formula & space group & system & functional & remark & result & measured \\
\hline
ordered Al$_{0.5}$In$_{0.5}$GaZnO$_{4}$ & Pm & -1.5% uniaxial strain along [100], other dimensions held & DFT (PBEsol) & - & energy relative to the unstrained cell 2.477 meV/atom; uniaxial stress, positive in tension -4.420 GPa & - \\
HFeO2 & Pmn21 & - & TPSS & - & net moment 0.25 μB per atom & - \\
AlN$_{6}$Sc$_{4}$Y & P4mm & -2% biaxial strain in the (001) plane & DFT (PBEsol) & doubtful: the average over energy may be far from the value at the Fermi level itself, and can even change the other way & density of states within about 0.4 eV of the Fermi level 0.034 states/eV per atom & - \\
Pt$_{2}$Ru$_{2}$GeSi$_{3}$ & No. 6 & - & PET-OMat-S (machine-learned potential) & - & volume 14.8 Å³ per atom & - \\
MoSnTe$_{4}$ & P2/m & - & optB88-vdW & - & computed band gap 0.00 eV & - \\
ordered Hf$_{0.8}$Zr$_{0.2}$Se$_{2}$ & P$\bar{3}$m1 & - & HSE06@PBE & - & computed smallest direct gap 2.059 eV & - \\
Ca2SnVO6 & P4/mmm & - & DFT (PBEsol) & doubtful & density of states at the Fermi level 0.376 states/eV per atom; largest spin moment on one atom 0.517 μB & - \\
MgZn3O4 & P3m1 & +2% biaxial strain in the (0001) plane, other dimensions held & rigid-ion Morse (force field) & - & energy relative to the unstrained cell 9.237 meV/atom; mean in-plane stress, positive in tension 6.004 GPa & - \\
CoLaO$_{7}$Si$_{2}$ & Cmme & - & PBE+U & - & energy of formation -2.90 eV per atom & - \\
NbSn3S4Se4 & Pm & - & DFT (r2SCAN) & - & density of states within about 0.4 eV of the Fermi level 0.298 states/eV per atom & - \\
C$_{4}$TaTi$_{6}$V & Cm & - & DFT (r2SCAN) & - & volume 13.0 Å³ per atom & - \\
AlIn4GaTe3Se3 & - & sheet, -0.75% biaxial strain in its plane & DFT (r2SCAN) & - & hole mass (harmonic mean over directions) 3.056 m_e; energy relative to the unstrained cell 1.044 meV/atom; mean in-plane stress, positive in tension -0.588 N/m & - \\
NbWCN & Pmma & -1.5% biaxial strain in the (001) plane & DFT (r2SCAN) & doubtful & energy relative to the unstrained cell 11.28 meV/atom & - \\
Zr2TiS3Se3 & P3m1 & - & optB88-vdW & - & computed smallest direct gap 0.265 eV & - \\
bcc molybdenum & - & - & WC & - & density of states within about 0.2 eV of the Fermi level 0.622 states/eV per atom; mean Fermi velocity 7.964 10⁵ m/s; shear modulus (Hill average) 124.7 GPa; Young's modulus (Hill average) 325.2 GPa; elastic constant C11 486.3 GPa; elastic constant C12 171.2 GPa & shear modulus 117 GPa (297 K), Young's modulus 330 GPa (annealed), C11 460 GPa (bcc), C12 176 GPa (bcc, single crystal, 298 K) \\
SSeZr & - & isolated sheet & HSE06@PBE & - & computed smallest direct gap 2.315 eV & - \\
SnTi$_{2}$ & P6$_{3}$/mmc & +0.5% biaxial strain in the (0001) plane & DFT (PBEsol) & - & lattice constant a 4.715 Å; lattice constant c 5.557 Å; density 6.657 g/cm³; mean distance to the nearest neighbour 2.741 Å; shortest distance from Ti to its first shell of neighbours 2.722 Å; longest distance from Ti to its first shell of neighbours 3.056 Å & unstrained SnTi2 (Ni2In type, P63/mmc): a = 4.653, c = 5.7 Å \\
ordered Sn$_{0.1}$Si$_{0.9}$ & R3m & - & WC & - & energy of formation 0.07 eV per atom & - \\
BiCo$_{3}$InS$_{2}$ & R$\bar{3}$m & - & revTPSS & doubtful: it includes the strain energy of another functional's geometry & energy of formation -0.28 eV per atom & - \\
anti-CdCl2-type Cs2O & R-3m & - & DFT (PBEsol) & - & computed smallest direct gap 1.491 eV & smallest direct gap 2.2 eV (powder, 4.2 K, optical absorption) \\
wurtzite zinc sulphide & - & +1.6% uniaxial strain along [11-20] & Stillinger-Weber (force field) & - & lowest optical phonon at the zone centre (negative if imaginary) 84.88 cm⁻¹ & - \\
ordered InP$_{0.75}$As$_{0.25}$ & Cm & - & DFT (PBEsol) & - & bulk modulus 64 GPa & - \\
AlGaInO$_{6}$Sc & Cm & +1.5% uniaxial strain along [010] & DFT (LDA) & doubtful: it includes the strain energy of another functional's geometry & energy relative to the unstrained cell 4.102 meV/atom & - \\
ordered In$_{0.5}$Al$_{0.5}$Sb & Pmn2$_{1}$ & - & DFT (PBE) & - & computed band gap 0.48 eV & - \\